Ca3RhZn3 (space group P-1) | DFT-PBEsol | lattice constant a 4.130 Å | lattice constant b 5.736 Å | lattice constant c 14.54 Å
Np1 Pt1 (space group Cmcm) | DFT-PBEsol | lattice constant a 3.910 Å | lattice constant b 10.29 Å | lattice constant c 4.234 Å | density 16.85 g/cm³ | mean distance to the nearest neighbour 2.784 Å | shortest distance between two atoms 2.784 Å
S3 Sn2 Tl2 (space group C2/c) | DFT-r2SCAN | lattice constant a 14.48 Å | lattice constant b 8.115 Å | lattice constant c 7.112 Å
Ca1 Mg2 O7 Ti2 (space group Imm2), lanthanum on the calcium site, 1 out of 4 | DFT-r2SCAN | lattice constant a 3.948 Å | lattice constant b 16.41 Å | lattice constant c 4.076 Å | mean distance from the doped site to its 8 nearest neighbours 2.646 Å | change in volume per atom -0.077 %
Co2 La1 Y1 (space group C2), zinc on the cobalt site (site 1 of 2), 1 out of 14 | DFT-r2SCAN | lattice constant a 4.022 Å | lattice constant b 11.16 Å | lattice constant c 3.871 Å | mean distance from the doped site to its 2 nearest neighbours 2.471 Å | change in volume per atom 1.850 %
Co1 Pt2 (space group I4/mmm) | DFT-r2SCAN | lattice constant a 2.709 Å | lattice constant c 11.46 Å | density 17.73 g/cm³ | mean distance to the nearest neighbour 2.632 Å | shortest distance between two atoms 2.632 Å
Ag2 F5 Mn1 (space group C2/c), magnesium on the silver site, 1 out of 8 | DFT-HSE06 | lattice constant a 11.31 Å | lattice constant b 5.479 Å | lattice constant c 8.012 Å | mean distance from the doped site to its 8 nearest neighbours 2.388 Å | change in volume per atom -1.871 %
C3 Hf1 Ta2 V1 (space group R3m) | DFT-r2SCAN | lattice constant a 3.117 Å | lattice constant c 30.33 Å
1T-ZrS2 (space group P-3m1) | r2SCAN+D3(BJ) | lattice constant a 3.671 Å | lattice constant c 5.844 Å | density 3.783 g/cm³ | mean distance to the nearest neighbour 2.563 Å | mean distance from Zr to its 6 nearest neighbours 2.563 Å [measured: a = 3.66 Å (hP3), density 3.82 g/cm³ (pycnometry)]
Ag3 Pt1 (space group I4/mmm), gold on the silver site (site 1 of 2), 1 out of 24 | DFT-r2SCAN | lattice constant a 4.075 Å | lattice constant c 8.018 Å | mean distance from the doped site to its 12 nearest neighbours 2.868 Å | change in volume per atom 0.055 %
Ca1 O4 Tl2 (space group Cmcm), lead on the thallium site, 1 out of 12 | DFT-r2SCAN | lattice constant a 3.336 Å | lattice constant b 11.08 Å | lattice constant c 10.57 Å | mean distance from the doped site to its 6 nearest neighbours 2.236 Å | change in volume per atom 0.749 %
Au1 Sr2 Zn3 (space group Fmmm) | DFT-r2SCAN | lattice constant a 8.498 Å | lattice constant b 9.034 Å | lattice constant c 15.62 Å
theta-Al2Cu, tantalum on the copper site, 25% Ta-doped | DFT-r2SCAN | lattice constant a 6.066 Å | lattice constant c 5.069 Å | mean distance from the doped site to its 10 nearest neighbours 2.688 Å | change in volume per atom 7.986 %
Ca1 Mg1 Sn1 (space group P4/nmm), bismuth on the tin site, 1 out of 8 | DFT-r2SCAN | lattice constant a 4.630 Å | lattice constant c 7.736 Å | mean distance from the doped site to its 9 nearest neighbours 3.247 Å | change in volume per atom 0.604 %
Cl2 I2 Zr1 (space group P2/c) | r2SCAN+D3(BJ) | lattice constant a 6.439 Å | lattice constant b 8.898 Å | lattice constant c 6.232 Å
wurtzite-derived BeSiN2, lead on the silicon site, 1 out of 16 | DFT-HSE06 | lattice constant a 5.001 Å | lattice constant b 5.770 Å | lattice constant c 4.695 Å | mean distance from the doped site to its 4 nearest neighbours 2.054 Å | change in volume per atom 2.252 %
Hf2 Se8 Sn1 Zr1 (space group P2/m), chlorine on the selenium site (site 2 of 4), 1 out of 16 | rVV10 | lattice constant a 6.741 Å | lattice constant b 3.819 Å | lattice constant c 12.35 Å | mean distance from the doped site to its 3 nearest neighbours 2.805 Å | change in volume per atom 0.677 %
B4 Fe1 Hf1 (space group Cmmm) | DFT-r2SCAN | lattice constant a 7.067 Å | lattice constant b 9.022 Å | lattice constant c 3.220 Å
Fr2ZnF4 (space group I4/mmm), S substituting for F (next to 1 Zn), 1 in 20 | DFT-r2SCAN | lattice constant a 4.386 Å | lattice constant c 15.25 Å | mean distance from the doped site to its nearest neighbour 2.258 Å | change in volume per atom 4.967 %
Ba2 In1 O6 W1 (space group Fm-3m), cesium on the barium site, 1 out of 8 | DFT-r2SCAN | lattice constant a 8.269 Å | mean distance from the doped site to its 12 nearest neighbours 3.015 Å | change in volume per atom 0.241 %
B2 Mn1 (space group P6/mmm) | DFT-PBEsol | lattice constant a 2.987 Å | lattice constant c 2.881 Å [measured: a = 3.006, c = 3.038 Å (powder, 300 K, X-ray diffraction)]
Hf5 Pt1 Zn4 (space group P4/mmm), indium on the zinc site (next to 8 Hf, 1 Pt and 5 Zn), 1 out of 16 | DFT-r2SCAN | lattice constant a 3.351 Å | lattice constant c 16.01 Å | mean distance from the doped site to its 14 nearest neighbours 3.100 Å | change in volume per atom 1.117 %
Au1 Ba2 O6 Y1 (space group Fm-3m) | DFT-r2SCAN | lattice constant a 8.388 Å
chalcopyrite CuGaSe2 (space group I-42d), arsenic on the gallium site, 1 out of 8 | DFT-r2SCAN | lattice constant a 5.632 Å | lattice constant c 11.17 Å | mean distance from the doped site to its 4 nearest neighbours 2.604 Å | change in volume per atom 1.524 %
Cu2 O8 Ru3 (space group C2/m) | DFT-r2SCAN | lattice constant a 9.739 Å | lattice constant b 5.563 Å | lattice constant c 5.268 Å | density 6.614 g/cm³ | mean distance to the nearest neighbour 1.958 Å | β of the conventional cell 100.8 °
PdAsO4 (space group I41md) | DFT-r2SCAN | lattice constant a 6.506 Å | lattice constant c 5.964 Å | density 6.456 g/cm³ | mean distance to the nearest neighbour 1.849 Å | shortest distance between two atoms 1.804 Å
hexagonal LiO (space group P6_3/mmc), cobalt on the lithium site (site 1 of 2), 1 out of 36 | DFT-HSE06 | lattice constant a 3.121 Å | lattice constant c 7.631 Å | mean distance from the doped site to its 6 nearest neighbours 2.169 Å | change in volume per atom 0.532 %
γ′-TaCo3 | DFT-r2SCAN | lattice constant a 3.600 Å [measured: a = 3.61 Å (α cP4)]
Co2 Fe3 Ni4 Pt3 (space group Pmm2), gallium on the nickel site (next to 4 Fe, 2 Ni and 6 Pt), 1 out of 16 | DFT-r2SCAN | lattice constant a 3.626 Å | lattice constant b 3.728 Å | lattice constant c 10.96 Å | mean distance from the doped site to its 12 nearest neighbours 2.669 Å | change in volume per atom 0.620 %
Bi3 Se4 (space group R-3m) | r2SCAN+D3(BJ) | lattice constant a 4.316 Å | lattice constant c 37.95 Å [measured: a = 4.23, c = 40.4 Å (powder XRD)]
Mg5 Si3 (space group I4/mcm), lead on the silicon site (5-fold site), 8.33% Pb-doped | DFT-PBEsol | lattice constant a 6.807 Å | lattice constant c 13.55 Å | mean distance from the doped site to its nearest neighbour 2.668 Å | change in volume per atom 2.355 %
Ge1 Ni5 Pt3 Si3 (space group Pm) | DFT-r2SCAN | lattice constant a 6.084 Å | lattice constant b 3.561 Å | lattice constant c 7.028 Å